DFT results

[HSE] Sn3TiS4Se4 [Pm], +3% uniaxial deformation along [010], cell otherwise fixed: computed E_g^dir = 0.890 eV
[MS2] C12H10I2CdN2O4 [P-1]: computed E_g^dir = 2.029 eV
[HSE] In2C3N6 [C2/m]: computed E_g^dir = 2.897 eV
[B1WC] AuAgS4 [P2/c], +3% biaxial strain in the (001) plane, other dimensions held: computed E_g^dir = 1.822 eV
[r²SCAN] Bi2STe2 [Cm]: computed E_g^dir = 0.762 eV; vs measured: Bi2STe2 (R-3m): band gap 0.22 eV (polycrystal, from the Seebeck coefficient against temperature)
[DFT-LDA] ordered GaP0.5As0.5 [Cm], (010) plane strained biaxially by +3%: computed E_g^dir = 0.422 eV; vs measured: GaP0.5As0.5 (alloy, F-43m): smallest direct gap 2.04 eV (polycrystal, 1e+17 carriers per cm³, 300 K, electroreflectance)
[r²SCAN] LiNbO3-type ZnTiO3 [R3c], +2.25% shear strain between [0001] and [1-100]: computed E_g^dir = 3.227 eV; vs measured: unstrained ZnTiO3 (R-3): band gap 3.1 eV
[HSE06@PBE] ordered GaTe0.25Se0.75 [P63mc], +0.5% strain applied along the [1-100] axis: computed E_g^dir = 1.039 eV
[GLLB-SC] Ge2SeTe, sheet, +3% uniaxial strain along a shortest lattice vector: computed E_g^dir = 1.224 eV
[HSE] Li2O [P42/mnm]: computed E_g^dir = 5.187 eV
[HISS+SOC] Tl2BaSe2O8 [R-3m]: computed E_g^dir = 5.920 eV, reciprocal of the direction-averaged inverse hole effective mass = 3.286 m_0, modulus of rigidity (Hill average) = 4.64 GPa, VRH-averaged elastic modulus E = 13.16 GPa, elastic stiffness coefficient c11 = 34.64 GPa, elastic stiffness coefficient c12 = 32.61 GPa
[HSE] GaB4AsSb4 [Cm]: computed E_g^dir = 0.725 eV
[HSE] Pb3Hg2S4Se [I-4m2], on the lattice of Cd3Hg2S4Se: computed E_g^dir = 1.183 eV
[evGW@r2SCAN] RbTl2AsF6 [Fm-3m]: computed E_g^dir = 5.483 eV, median optical transition energy = 10.97 eV
[WC] K2O [P42/mnm]: computed E_g^dir = 0.786 eV
[BEEF-vdW] Ga2Al2B3As7 [R3m]: computed E_g^dir = 0.200 eV
[HSE] MgPb3TeS2Se [P1], at 0.5 GPa: computed E_g^dir = 1.648 eV, reciprocal of the direction-averaged inverse hole effective mass = 0.272 m_0
[DFT-LDA] YRbS2 [R-3m], +3.6% [11-20]/[0001] shear strain: computed E_g^dir = 2.629 eV
[r²SCAN] TlHgNO3Cl2 [P63/mmc]: computed E_g^dir = 3.536 eV
[B1WC] SnS2 [R-3m], +2.4% strain applied along the [1-100] axis: computed E_g^dir = 2.311 eV; vs measured: unstrained SnS2 (P-3m1): smallest direct gap 2.88 eV (optical measurement)
[SCAN0] Cd2BeSe2Te [P3m1]: computed E_g^dir = 2.795 eV
[HSE06+D3] Xe [P63/mmc]: computed E_g^dir = 7.381 eV; vs measured: Xe (fcc, Fm-3m): band gap 9.3 eV
[vdW-DF3-opt2] beta-Ga2Se3 [Cc]: computed E_g^dir = 1.032 eV; vs measured: band gap 1.98 eV (β, 300 K, electrical)
[HSE] Hg3ZnS2Se2 [Cmm2], -3% uniaxial strain along [100], other dimensions held: computed E_g^dir = 0.662 eV